Simulation summary

ScZrIn (I4mm, No. 107) was studied in MACE-MPA-0 (machine-learned potential) (remark: doubtful: it relaxed to a cell whose proportions differ from the given one's by over 8%), where its volume per atom equals 22.8 Å³/atom.
MnIrTe (F-43m) was studied in HSE06, where its volume per atom equals 19.5 Å³/atom.
HfPdCu4 (F-43m, No. 216) was studied in LDA, where its volume per atom equals 12.7 Å³/atom.
yttrium nickel borocarbide (I4/mmm, No. 139) (+1.2% biaxial strain in the (100) plane) was studied in PBEsol, where its volume per atom equals 10.7 Å³/atom.
beta-gallium(III) selenide (+1.5% biaxial strain in the (010) plane) was studied in PBEsol, where its volume per atom equals 24.9 Å³/atom. Experimentally, unstrained Ga2Se3 (Cc) has a volume of 24.56 Å³/atom (diffraction).
Within PBEsol, ordered Ge0.5Si0.5O2 (Cmmm, No. 65) is found to have a volume per atom of 8.6 Å³/atom.
Al6PAs2Sb3 (P3m1, No. 156) (-0.75% biaxial strain in the (0001) plane) was studied in SCAN+rVV10, where its volume per atom equals 25.1 Å³/atom.
ZrNbRuC (P63mc) was studied in r2SCAN+SOC, where its volume per atom equals 14.6 Å³/atom.
Within PET-MAD-S 1.6 (machine-learned potential), B1 strontium oxide (-1.6% uniaxial strain along [111]) is found to have a volume per atom of 17.1 Å³/atom. Experimentally, unstrained SrO (Fm-3m) has a volume of 17.18 Å³/atom (diffraction).
SnTiO3 (P21/m, No. 11) was studied in PBEsol, where its volume per atom equals 14.2 Å³/atom.
YSc2 (R-3m, No. 166) was studied in rSCAN, where its volume per atom equals 27.3 Å³/atom.
Within r2SCAN, BeLi2SiTe4 (I-4) is found to have a volume per atom of 27.6 Å³/atom.
NiCu (Pm-3m, No. 221) was studied in mBEEF, where its volume per atom equals 11.0 Å³/atom.
Sc4AsP2Te (Cmmm, No. 65) was studied in r2SCAN+SOC, where its volume per atom equals 20.8 Å³/atom.
Ca4PBiBrCl (P2/m, No. 10) was studied in SevenNet-0+D3(BJ) (machine-learned potential), where its volume per atom equals 28.2 Å³/atom.
K2SrIn (P4/mmm) was studied in PET-OMat-S (machine-learned potential), where its volume per atom equals 50.3 Å³/atom.